First-principles data

With DFT-r2SCAN, we obtain for Cu2ZnTiTe4 (I-4) a volume per atom of 27.5 Å3/atom. Calculations on BaCaMgTe$_{3}$ (Pnma) with DFT-r2SCAN yield a volume per atom of 35.4 Å3/atom. Calculations on RbPrSe$_{4}$ (P4/nbm) with r²SCAN+rVV10 yield a volume per atom of 29.3 Å3/atom. With vdW-DF3-opt2, we obtain for YC (yttrium monocarbide) (C2/m) a volume per atom of 19.2 Å3/atom. Calculations on orthorhombic TiNiSi with DFT-r2SCAN yield a volume per atom of 13.0 Å3/atom. As measured, it has a volume of 13.19 Å³/atom (diffraction). Calculations on ScMgRuB$_{6}$ (Pbam) with r²SCAN+rVV10 yield a volume per atom of 9.3 Å3/atom. With r²SCAN+rVV10, we obtain for Ra$_{6}$Pt$_{2}$TlBi (Pmc2$_{1}$) a volume per atom of 44.9 Å3/atom. Calculations on Ni3Ge (I4/mmm) with DFT-r2SCAN yield a volume per atom of 11.0 Å3/atom. With DFT-r2SCAN, we obtain for SrPt4P6 (C2/c) a volume per atom of 17.4 Å3/atom. With DFT-r2SCAN, we obtain for YIr$_{2}$O$_{6}$ (P$\bar{3}$1m) a volume per atom of 12.5 Å3/atom. With r²SCAN+rVV10, we obtain for LiBaMnBi$_{3}$ (P4/nmm) a volume per atom of 29.6 Å3/atom. With r²SCAN+rVV10, we obtain for Tc2Se3S (P-1) a volume per atom of 20.1 Å3/atom.